compound & symmetry & system & functional & remark & result & measured \\
\hline
Ta$_4$Nb$_3$C$_7$ & R3m, #160 & - & PET-OMat-S (machine-learned potential) & - & bulk modulus 302 GPa & - \\
CrTi$_2$HfN$_4$ & P2/m, #10 & (001) biaxial strain, ε = +1.6% & PET-OMat-S (machine-learned potential) & - & volume 10.2 Å³ per atom & - \\
Ti$_3$AlC$_2$ & P6$_3$/mmc, #194 & +1.5% [0001] uniaxial strain & DFT-PBEsol & - & density of states within about 0.4 eV of the Fermi level 0.330 states/eV per atom; energy relative to the unstrained cell 2.378 meV/atom; uniaxial stress, positive in tension 4.195 GPa & - \\
cubic ZnS & - & (001) biaxial strain, ε = -1% & DFT-PBEsol & - & energy relative to the unstrained cell 1.290 meV/atom; mean in-plane stress, positive in tension -0.966 GPa & - \\
HgMnSeTe & R-3m, #166 & - & rSCAN & - & density of states within about 0.2 eV of the Fermi level 0.314 states/eV per atom; spin polarisation near the Fermi level 37.87 %; largest spin moment on one atom 3.343 μB & - \\
LaMnGa$_2$ & P4/mmm, #123 & (001) biaxial strain, ε = +2.4% & DFT-PBEsol & - & density of states within about 0.2 eV of the Fermi level 0.812 states/eV per atom; spin polarisation near the Fermi level -29.93 %; largest spin moment on one atom 3.160 μB; energy relative to the unstrained cell 7.474 meV/atom; mean in-plane stress, positive in tension 2.729 GPa & - \\
2H-WS$_2$ & - & (0001) plane strained biaxially by +3%, remaining dimensions unchanged & GFN1-xTB (tight binding) & - & hole mass (harmonic mean over directions) 0.597 m_e; energy relative to the unstrained cell 22.08 meV/atom; mean in-plane stress, positive in tension 6.512 GPa & WS2 (single-layer 2H, P63/mmc): hole mass = 0.45 m_e (monolayer, doped, 85 K, ARPES) \\
AlBN2 & P3m1 & +1.5% biaxial strain in the (0001) plane & DFT-PBEsol & - & strain normal to the (0001) plane -0.548 % & - \\
Cs$_2$NaNiF$_6$ & Fm-3m, #225 & - & DFT-r2SCAN & - & density of states within about 0.2 eV of the Fermi level 0.497 states/eV per atom; spin polarisation near the Fermi level 100 %; largest spin moment on one atom 0.967 μB & - \\
diamond cubic Sn & - & +1.6% [001] uniaxial strain & PET-OMAD-S (machine-learned potential) & without LO-TO splitting & highest zone-center phonon 182 cm⁻¹ & Sn (alpha-Sn, diamond structure, Fd-3m): highest zone-centre phonon = 197 cm⁻¹ (film, Raman spectroscopy) \\
MnPt$_4$Ni$_3$ & P4mm, #99 & - & DFT (LDA) & - & magnetic moment 0.67 μB per atom & - \\
CoNi$_3$Ge$_2$Si$_2$ & Pm, #6 & - & revPBE & doubtful: it includes the strain energy of another functional's geometry & formation energy -0.35 eV per atom & - \\
BaSrTi$_2$O$_6$ & Amm2, #38 & - & RPBE & - & formation energy -3.17 eV per atom & - \\
Sr$_2$PdAu$_3$Ge$_4$ & Ibam, #72 & Ibam ordering, 50% unlike pairs & PET-OMat-S (machine-learned potential) & - & shear modulus (Hill average) 22.16 GPa; Young's modulus (Hill average) 59.88 GPa; highest zone-centre vibration of the computed cell 193.1 cm⁻¹; energy relative to the C222 order -0.330 meV/atom; Poisson's ratio (Hill average) 0.351; longitudinal speed of sound in a polycrystal 3.295 km/s & - \\
TiTaNbN$_3$ & Pmm2, #25 & - & PW91 & - & calculated band gap 0.00 eV & - \\
Ba2TiSnO6 & P4/mmm & -1% biaxial strain in the (001) plane & rigid-ion Morse (force field) & - & volume 13.3 Å³ per atom & - \\
CaCr$_4$S$_8$ & R-3m, #166 & spins antiparallel between neighbouring (10-10) planes & DFT-r2SCAN & - & magnetic moment 0.01 μB per atom & - \\
normal spinel MnGa$_2$O$_4$ & - & - & DFT-PBEsol & - & transverse speed of sound in a polycrystal 3.319 km/s; elastic Debye temperature 504.1 K & - \\
KNbO$_2$S & P4mm, #99 & - & DFT-PBE & - & bulk modulus 64 GPa & - \\
TiSn$_2$S$_4$Se$_2$ & - & 2D sheet & WC & - & calculated band gap 0.22 eV & - \\
In4P2AsSb & Pm & - & DFT-PBE & - & bulk modulus 49 GPa & - \\
GaAl$_2$P$_3$ & I-4m2, #119 & - & DFT-PBEsol & - & density 2.946 g/cm³; mean distance to the nearest neighbour 2.364 Å; lattice constant a 3.864 Å; lattice constant c 16.36 Å; mean distance from the P site to its 4 nearest neighbours 2.364 Å & - \\
MnFe2Ni9 & P4/mmm & -0.5% biaxial strain in the (001) plane & DFT-PBE & - & magnetic moment 1.19 μB per atom & - \\
TaMoSe$_4$ & P-6m2, #187 & (0001) biaxial strain, ε = +2.4% & rev-vdW-DF2 & - & density of states within about 0.2 eV of the Fermi level 0.450 states/eV per atom; energy relative to the unstrained cell 14.78 meV/atom; mean in-plane stress, positive in tension 4.571 GPa & - \\